* Cmcm VB(010) on F-43m AlSb(110): r2SCAN+rVV10 with HSE06 band edges (remark: this method failed a lab check: a barrier's change between two metals on one substrate) φ_Bn 1.08 eV, φ_Bp 0.476 eV
* ferroelectric orthorhombic HfO2 (110) with a TaSe3 (001) overlayer: r2SCAN+rVV10 (remark: this method failed a lab check: work of separation) separation work 0.579 J m-2
* InGaO3 (0001) with a Li2O (111) overlayer: r2SCAN+rVV10 separation work 0.554 J m-2, closest atomic contact across the interface 1.93 Å, interface dipole potential step ΔV -0.0329 eV
* Ga0.875Al0.125N/Al0.8125In0.1875N heterojunction, (0001) orientation, at the in-plane lattice constant of GaN: HSE06 + spin-orbit coupling CBO (Al0.8125In0.1875N − Ga0.875Al0.125N) 0.158 eV, computed bandgap of Ga0.875Al0.125N 3.47 eV, computed bandgap of Al0.8125In0.1875N 3.67 eV
* Ge (110) with a Tb2O2Te (103) overlayer: r2SCAN+rVV10 separation work 1.00 J m-2, closest atomic contact across the interface 1.98 Å, interface dipole potential step ΔV -1.35 eV
* InSiTe3 (0001) with a Fe (111) overlayer: r2SCAN+rVV10 closest atomic contact across the interface 2.19 Å, interface dipole potential step ΔV -0.966 eV
* InP (001) covered by Ho: r2SCAN with HSE06 band edges (remark: this method failed a lab check: a barrier's change between two contacts on one III–V crystal; this method failed a lab check: a barrier's change between two nitrides or other such compounds on Si or Ge; 4f levels left out) φ_Bn 0.0283 eV, φ_Bp 1.31 eV
* GaAs (110) with a Cs2O (0001) overlayer, fit 3: r2SCAN+rVV10 separation work 0.322 J m-2, closest atomic contact across the interface 3.61 Å, interface dipole potential step ΔV -2.25 eV
* Cu2BaS2 (I41/amd, No. 141): DFT (r2SCAN) atomic volume 25 Å^3/atom [experiment: Cu2BaS2 (Pnma): volume 19.67 Å³/atom (diffraction)]
* Sb2Te3 (0001) with an In2Ge2O7 (010) overlayer: r2SCAN+rVV10 separation work 0.480 J m-2, closest atomic contact across the interface 2.91 Å, interface dipole potential step ΔV 0.861 eV
* P63/mmc MoSe2(0001) on Fm-3m LiI(100): r2SCAN+rVV10 separation work 0.238 J m-2, closest atomic contact across the interface 3.83 Å, interface dipole potential step ΔV 0.197 eV
* Mo2B (001) contact to Cu2HgGeS4 (001): r2SCAN+rVV10 with HSE06 band edges (remark: this method failed a lab check: a barrier's change between two metals on one substrate) φ_Bn 0.552 eV, φ_Bp 0.532 eV